{"compound": "Ir3Gd", "space_group": "Pm-3m", "method": "PET-OMat-S (machine-learned potential)", "volume [A^3/atom]": 16.9}
{"compound": "KRbH4N2", "space_group": "Pm", "system": "under uniaxial strain of +1.5% in the [100] direction", "method": "LDA", "lattice parameter a [angstrom]": 4.622, "b lattice parameter [angstrom]": 3.669, "unit cell dimension c [angstrom]": 6.079, "density [g cm⁻³]": 2.551, "mean nearest-neighbour distance [angstrom]": 1.469, "shortest K–X distance (X in the first shell) [angstrom]": 2.776}
{"compound": "WMoS2Se2", "space_group": "P-6m2", "system": "under biaxial strain of +1.5% in the (0001) plane, other dimensions fixed", "method": "PBE0@PBE", "calculated bandgap [eV]": 1.76, "experimental value": "WMoS2Se2 (alloy, P63/mmc): optical gap 1.74 eV (nanostructure, UV-Vis absorbance)"}
{"compound": "Ni5Fe2", "space_group": "C2/m", "system": "under biaxial strain of +4.5% in the (001) plane, other dimensions fixed", "method": "PBEsol", "magnetization M [Bohr magnetons per atom]": 1.22}
{"compound": "SrGe6N8", "space_group": "Imm2", "method": "r²SCAN", "volume [A^3/atom]": 13.6}
{"compound": "VNb2Ta2N5", "space_group": "C2/m", "system": "at a pressure of 9 GPa", "method": "optB88-vdW", "density of states within about 0.2 eV of the Fermi energy [states/eV per atom]": 0.455}
{"compound": "IrMg3", "space_group": "P63/mmc", "method": "PBE", "density [g cm⁻³]": 6.265, "mean nearest-neighbour distance [angstrom]": 2.808, "lattice parameter a [angstrom]": 5.916, "unit cell dimension c [angstrom]": 4.637, "⟨d_NN⟩ (Mg site, 12-fold coordination) [angstrom]": 2.928, "experimental value": "a = 4.549, c = 8.229 Å (diffraction)"}
{"compound": "cubic potassium germanium iodide", "method": "LDA", "calculated bandgap [eV]": 0.40}
{"compound": "TiHfMg4Se8", "space_group": "P2221", "method": "MACE-MPA-0+D3(BJ) (machine-learned potential)", "remark": "without LO-TO splitting", "ω_max(Γ) [cm^-1]": 288}
{"compound": "BaLiB3S6", "space_group": "Cc", "system": "+1% equibiaxial strain in (001)", "method": "HSE06@PBE", "calculated bandgap [eV]": 3.91}
{"compound": "ZrW2Mo", "space_group": "P2/m", "system": "at 10 GPa", "method": "PBEsol", "density of states within about 0.2 eV of the Fermi energy [states/eV per atom]": 0.720, "mean Fermi velocity ⟨v_F⟩ [10⁵ m/s]": 5.331}
{"compound": "GaInS3", "space_group": "Cm", "system": "under biaxial strain of +1.5% in the (010) plane, other dimensions fixed", "method": "PET-MAD-S 1.6+D3(BJ) (machine-learned potential)", "ΔE vs. the undeformed cell [meV per atom]": 4.314, "average in-plane normal stress (+ tensile, − compressive) [GPa]": 2.068}